DFT results

crystal  space group  system  method  remark  atomic volume [Å3/atom]  observed
hexagonal Co2Ge  P6_3/mmc, No. 194  -  DFT (PBE)  -  11.6  -
L12 Pt3Sn  Pm-3m, No. 221  -  PW91  -  16.8  volume = 16.00 Å³/atom (diffraction)
monoclinic Sc5AlN6  C2/m, No. 12  +3% biaxial strain in the (001) plane  DFT (PBE)  -  11.6  -
orthorhombic MnTe  Cmc2_1, No. 36  -  PET-OMat-S (machine-learned potential)  doubtful  32.3  MnTe (P63/mmc): volume = 24.89 Å³/atom (diffraction)
monoclinic TaNb3S8  P2/m, No. 10  -  DFT-LDA  -  18.3  -
SnGe  F-43m  -  PET-OMAD-S (machine-learned potential)  -  28.5  -
trigonal Cd4Zn2SeS5  P3m1, No. 156  -  Stillinger-Weber (force field)  -  23.4  -
monoclinic Ti8CN3  P2/m, No. 10  +3% uniaxial strain along [010]  DFT (PBEsol)  -  12.4  -
L10 TiGa  P4/mmm  +2.4% uniaxial strain along [001]  MACE-MPA-0 (machine-learned potential)  -  15.8  -
tetragonal CoIn3  P4_2/mnm, No. 136  +1.5% biaxial strain in the (001) plane  DFT (PBEsol)  -  20.4  unstrained CoIn3 (P42/mnm): volume = 20.70 Å³/atom (diffraction)
trigonal S  P3_121, No. 152  -  PBE+D3(BJ)  -  23.8  S (Fddd): volume = 25.32 Å³/atom (diffraction)
monoclinic MgZnO2  C2/m, No. 12  +1% uniaxial strain along [010]  MACE-MPA-0 (machine-learned potential)  -  10.0  -